DFT results

Formula & Space group & Case & Theory & Mean atomic volume [Å^3/atom] & measured \\
\hline
Mn5Si3-type Zr5Si3 & - & - & vdW-DF-C09 & 19 & volume 18.71 Å³/atom (diffraction) \\
tetragonal In4Ga2Sb3As3 & P-4m2, tetragonal & +3% uniaxial strain along [110] & PBE & 31 & - \\
orthorhombic SiSn2GeO8 & Cmm2, orthorhombic & - & PBE & 11 & - \\
cubic MnGa4 & Im-3m, cubic & +1.2% biaxial strain in the (001) plane & PBEsol & 17 & - \\
hexagonal TiMoN2 & P6_3/mmc, hexagonal & - & PET-OMAD-S (machine-learned potential) & 10 & - \\
half-Heusler ScNiBi & - & - & PBEsol & 20 & - \\
Li13Sn5 & P-3m1 & -1.6% uniaxial strain along [1-100] & r2SCAN & 18 & unstrained Li13Sn5 (P-3m1): volume 18.20 Å³/atom (diffraction) \\
WNbCSi & R3m & +2.4% biaxial strain in the (0001) plane & MACE-MPA-0 (machine-learned potential) & 14 & - \\